Simulation summary

hexagonal Hf4InC2Sb (space group No. 187), at 7.5 GPa; r²SCAN-L; volume: 16.7 Å³/atom
hexagonal ZnTe (space group No. 181), -1% biaxial strain in the (10-10) plane; GW (G0W0@HSE06); computed band gap: 1.52 eV; vs measured: unstrained ZnTe (F-43m): band gap 2.26 eV (298 K)
WRu4Ag3 (space group I4/mmm); optB88-vdW (remark: doubtful: it includes the strain energy of another functional's geometry); energy of formation: 0.51 eV/atom
triclinic Cs2H2SSe (space group No. 2), P-1 order with 0% unlike pairs; PET-OMAD-S (machine-learned potential) (remark: doubtful: a label or description may not fit the structure that was computed); energy relative to the P1 order: -1.048 meV/atom
hexagonal Rb2UF6 (space group No. 189); HISS; net moment: 0.22 μB/atom
ReFe2Al (space group F-43m); r2SCAN; energy of formation: 0.00 eV/atom
Pb3Si13 (space group R3m), +1.5% uniaxial strain along [0001]; PET-OMAD-S (machine-learned potential); volume: 23.3 Å³/atom
rhombohedral Ge4SnS2Se3 (space group No. 166); PET-OMat-S (machine-learned potential); lowest optical phonon at the zone centre (negative if imaginary): -108.3 cm⁻¹
La2Si2O7 (space group P21); r2SCAN; lowest optical phonon at the zone centre (negative if imaginary): 38.71 cm⁻¹; mean electronic relative permittivity: 3.987; long-wavelength refractive index (mean over directions): 1.997; vs measured: La2Si2O7 (phase not stated): refractive index 1.752 (at 589 nm, least principal value)
Mo2Au (space group I4/mmm), at 5 GPa; PBEsol+DMFT; largest lasting moment of a d shell in the paramagnet: 0.098 μB; largest instantaneous moment of a d shell: 1.770 μB; mass enhancement of the quasiparticles: 1.118
tetragonal FePt3Ni12 (space group No. 123), at 8 GPa; r2SCAN; density of states within about 0.4 eV of the Fermi level: 0.999 states/eV per atom; spin polarisation near the Fermi level: -67.44 %; largest spin moment on one atom: 3.098 μB
monoclinic C8H6Se2 (space group No. 14), at 2 GPa; MGGAC; hole mass (harmonic mean over directions): 1.990 m_e
orthorhombic V4Ni (space group No. 69), at 12 GPa; r2SCAN; density of states within about 0.2 eV of the Fermi level: 1.270 states/eV per atom; shear modulus (Hill average): 58.40 GPa; Young's modulus (Hill average): 162.4 GPa; Poisson's ratio (Hill average): 0.390; longitudinal speed of sound in a polycrystal: 6.668 km/s; transverse speed of sound in a polycrystal: 2.829 km/s
trigonal ScCuP2Se6 (space group No. 163); r²SCAN+D3(BJ); volume: 23.0 Å³/atom
monoclinic ZrMnO4 (space group No. 14), on the lattice of TiMnO4; r2SCAN; computed band gap: 1.36 eV
Tl2ZnF4 (space group I4/mmm); BLYP; volume: 18.6 Å³/atom
cubic Cu3As (space group No. 223); PBEsol+SOC (remark: doubtful); density of states within about 0.2 eV of the Fermi level: 0.275 states/eV per atom
Tl2TeO4 (space group I4/mmm); LDA; mean electron mass: 0.54 m_e
hexagonal VGe2 (space group No. 180); AM05; density of states within about 0.2 eV of the Fermi level: 0.644 states/eV per atom
tetragonal Tl4Se5Te (space group No. 87), at 1.5 GPa; PBEsol; density of states within about 0.2 eV of the Fermi level: 0.528 states/eV per atom
orthorhombic Fe6Mg2SnPb3 (space group No. 44), at 9 GPa; PBEsol; net moment: 0.88 μB/atom
tetragonal RbCdCl2Br (space group No. 123); PBEsol; elastic constant C13: 18.34 GPa; elastic constant C33: 59.35 GPa; elastic constant C44: 9.62 GPa; Poisson's ratio (Hill average): 0.316; longitudinal speed of sound in a polycrystal: 3.625 km/s; transverse speed of sound in a polycrystal: 1.879 km/s
rhombohedral Cd6HgS7 (space group No. 160); Stillinger-Weber (force field); elastic constant C44: 35.68 GPa; Poisson's ratio (Hill average): 0.242; longitudinal speed of sound in a polycrystal: 4.657 km/s; transverse speed of sound in a polycrystal: 2.717 km/s; elastic Debye temperature: 307.4 K
monoclinic In3AlN4 (space group No. 8); PET-OMat-S+D3(BJ) (machine-learned potential); volume: 14.3 Å³/atom
hexagonal Na2NbVS4 (space group No. 187); SevenNet-l3i5 (machine-learned potential); shear modulus (Hill average): 32.88 GPa; Young's modulus (Hill average): 83.47 GPa; elastic constant C11: 120.1 GPa; elastic constant C12: 45.80 GPa; elastic constant C13: 23.45 GPa; elastic constant C33: 118.7 GPa
YB12 (space group Fm-3m); PBEsol; volume: 8.0 Å³/atom; vs measured: volume 8.11 Å³/atom (diffraction)
HfW3N4 (space group C2/m); r2SCAN; mean distance from the W site to its 6 nearest neighbours: 2.199 Å
cubic CrIr3 (space group No. 221), -0.75% uniaxial strain along [111]; PET-OMat-S (machine-learned potential); energy relative to the unstrained cell: 1.503 meV/atom; uniaxial stress, positive in tension: -4.609 GPa
orthorhombic CaSr2PdO5 (space group No. 71), on the lattice of BaSr2PdO5; PBEsol+DMFT; largest lasting moment of a d shell in the paramagnet: 0.000 μB; largest instantaneous moment of a d shell: 1.103 μB
monoclinic Mn6S4SeTe (space group No. 8), on the lattice of Cd6S4SeTe; PBEsol; net moment: 2.49 μB/atom
hexagonal MnCoSn2 (space group No. 191), spins parallel; PBEsol; net moment: 0.49 μB/atom
monoclinic Hf5PbSe8 (space group No. 12), -2% biaxial strain in the (100) plane; rVV10; volume: 23.5 Å³/atom